Calculated properties

- Cs2AuPBr6 (P4/mmm): r2SCAN+D3(BJ) ΔHf -1.1 eV per atom
- BaCaTi₂O₆ (P4/mmm, tetragonal), ε_[110] = +1.6%, uniaxial: DFT-r2SCAN strain energy 2.656 meV per atom, uniaxial stress (+ tensile, − compressive) 4.644 GPa
- 4H-silicon carbide, ε_[1-100] = +0.8%, uniaxial: non-SCC DFTB (tight binding) strain energy 0.914 meV per atom, uniaxial stress (+ tensile, − compressive) 3.426 GPa
- boron arsenide (P-6m2, hexagonal): GLLB-SC reciprocal of the direction-averaged inverse hole effective mass 0.322 m0
- Co₂TlS₂ (I4/mmm, tetragonal): DFT-PBEsol net spin moment 0.3 μB per atom [lab value: net moment 0.328 μB/atom (from the saturation magnetisation)]
- MgO (P42/mnm): DFT-HSE06 computed band gap Eg 5.3 eV [lab value: MgO (magnesia, Fm-3m): band gap 7.8 eV]
- AuAlCl₄ (R-3m, rhombohedral): rVV10 density of states within about 0.2 eV of the Fermi energy 1.109 states/eV per atom
- AlW₆ (Fmmm, orthorhombic): EAM (force field) minimum optical phonon frequency ω_min at the Γ point (imaginary modes negative) 39.95 1/cm
- MnCu₇Sb₄ (Amm2, orthorhombic): DFT-PBE average volume per atom 17 Å³ per atom
- Pb₂SnTiO₆ (P4/mmm, tetragonal): SevenNet-0 (machine-learned potential) average volume per atom 13 Å³ per atom
- HfNbC₂ (P4/mmm, tetragonal): DFT-r2SCAN average volume per atom 12 Å³ per atom
- AlNbO2 (R-3m): SevenNet-l3i5 (machine-learned potential) elastic stiffness c11 511.8 GPa, elastic stiffness c12 160.3 GPa, elastic stiffness c13 69.19 GPa, elastic stiffness c33 675.8 GPa, elastic stiffness c44 -78.53 GPa
- FeCo₂Ni (Cmmm, orthorhombic), ε_biax = -1.5% in the (001) plane: DFT-PBE net spin moment 1.6 μB per atom
- BaFBr (P4/nmm), on the lattice of BaFCl: HSE06@PBE computed direct band gap 5.904 eV [lab value: unstrained BaFBr (P4/nmm): band gap 8.3 eV (excitation spectrum threshold)]
- wurtzite CdSe (P63mc), +1% uniaxial strain along [0001]: PET-OMAD-S+D3(BJ) (machine-learned potential) (remark: without LO-TO splitting) highest Γ-point phonon frequency 193 1/cm
- Ga₅AlP₃Sb₃ (R3, rhombohedral): DFT-PBEsol ΔHf -0.2 eV per atom